TiNb2C2 [C2/c, No. 15]
functional: r2SCAN, at 300 K with vibrations
volume at 300 K with vibrations by r2SCAN: 12.97 Å³ per atom

ordered Hf0.5Zr0.5Ir [Cmcm, No. 63]
functional: the Boltzmann equation for a metal (r2SCAN, scaled by Ziman's formula, with PBEsol's spin-orbit correction)
phonon-limited resistivity at 77 K by Ziman's formula in r2SCAN, with any correction for spin-orbit coupling: 2.61 μΩ cm

Hf6ON [R-3, No. 148]
functional: r2SCAN+rVV10
volume: 17.1 Å³ per atom

SrGa3Ge [I4mm, No. 107]
functional: r2SCAN+rVV10
volume: 21.2 Å³ per atom

Na7Cd5 (010) surface [C2/m, No. 12]
functional: r2SCAN+rVV10
work function: 3.20 eV

Tl2Nb3Se6 [R32, No. 155]
functional: DFT-r2SCAN
spin polarisation of the current, negative for the minority spin: 0.00 %
lowest plasma frequency of any direction: 0.34 eV
highest plasma frequency of any direction: 2.27 eV
resistivity times mean free path: 45.6 10⁻¹⁶ Ω m²
resistivity times mean free path, along the best axis: 30.8 10⁻¹⁶ Ω m²
root-mean-square Fermi velocity: 3.15 10⁵ m/s

kesterite-type copper zinc tin sulfide
functional: strained cells' levels (r2SCAN, without spin-orbit coupling)
holes' deformation potential: 2.0 eV

Na9ScMo6O24 [R-3], (11-20) surface
functional: DFT-r2SCAN
surface energy: 0.41 J/m²

Ag2InGaO4 [P-3m1, No. 164]
functional: r2SCANh
static dielectric constant: 9.7

Sr3LaNb3O12 [R3], gap: HSE06, wavelength: 365, pitch: 164, height: 268
functional: Meep, on r2SCAN with the gap of HSE06
efficiency of a flat lens's zone at 365 nm: 69.2 %

In7Te10 [R32, No. 155]
functional: r2SCAN+rVV10, at 300 K with vibrations
volume at 300 K with vibrations by r2SCAN: 36.61 Å³ per atom
experiment: volume = 35.52 Å³/atom (diffraction)

phenakite-type beryllium phosphorus nitride
functional: DFT-r2SCAN
mean electron effective mass: 0.96 electron masses